DD-r2SCANH predicts that HfCu2BaTe4 (space group No. 23) has a calculated smallest direct gap of 2.135 eV.
PET-OMat-S (machine-learned potential) gives CaO2 (calcium peroxide) (space group No. 71) ((100)-plane biaxial strain: -1.5%) an energy relative to the unstrained cell of 2.899 meV/atom and a mean in-plane stress, positive in tension of -2.417 GPa.
r2SCAN gives Na2RbGd3S6 (space group No. 12) (remark: without LO-TO splitting) a highest zone-center phonon frequency of 277 cm⁻¹.
PBEsol gives Al2ZnCo3 (space group No. 123) (remark: without LO-TO splitting) a highest zone-center phonon frequency of 399 cm⁻¹.
HSE06 predicts that Ga2InP3 (space group No. 119) (pressure: 2 GPa) has a calculated band gap of 2.18 eV.
PBEsol predicts that Cr5S4 (space group No. 87) (remark: not the ground state; without LO-TO splitting) has a highest zone-center phonon frequency of 453 cm⁻¹.
In experiments on TaN (P-62m) at ambient pressure, the volume is 11.34 Å³/atom (diffraction). PBEsol predicts that TaN (space group P-62m) (at 4 GPa) has a volume of 11.1 Å³ per atom.
PBEsol predicts that GaPdPtMg (space group No. 47) has a volume of 14.8 Å³ per atom.